DFT results

DFT (PBEsol) run on K2ZnSnBi2 [P3m1, No. 156] (remark: without LO-TO splitting) finished: highest-frequency Γ mode without LO–TO splitting = 176 cm-1
DFT (LDA) run on TaF4 [I4/mmm, No. 139], -3% biaxial strain in the (001) plane (remark: without LO-TO splitting) finished: highest-frequency Γ mode without LO–TO splitting = 711 cm-1
DFT (PBEsol) run on Li2TlPO4 [I-42m, No. 121], -1% uniaxial strain along [100] (remark: without LO-TO splitting) finished: highest-frequency Γ mode without LO–TO splitting = 957 cm-1
DFT (r2SCAN) run on Ba2ScO3F [P4/nmm, No. 129], -1.6% uniaxial strain along [001] (remark: without LO-TO splitting) finished: highest-frequency Γ mode without LO–TO splitting = 607 cm-1
DFT (PBEsol) run on NaSrAs [F-43m], on the lattice of NaSrP (remark: doubtful; without LO-TO splitting) finished: highest-frequency Γ mode without LO–TO splitting = 183 cm-1
MACE-MPA-0 (machine-learned potential) run on BC8 Si, +3% uniaxial strain along [001] (remark: without LO-TO splitting) finished: highest-frequency Γ mode without LO–TO splitting = 320 cm-1; vs observed: unstrained Si (diamond cubic, Fd-3m): highest zone-centre phonon 520 cm⁻¹ (single crystal, micro-Raman)
DFT (PBEsol) run on RbCsI2O6 [Pm, No. 6] (remark: without LO-TO splitting) finished: highest-frequency Γ mode without LO–TO splitting = 765 cm-1
hybrid DFT (HSE06) run on TiCo2Al3 [P4/mmm, No. 123] (remark: without LO-TO splitting) finished: highest-frequency Γ mode without LO–TO splitting = 429 cm-1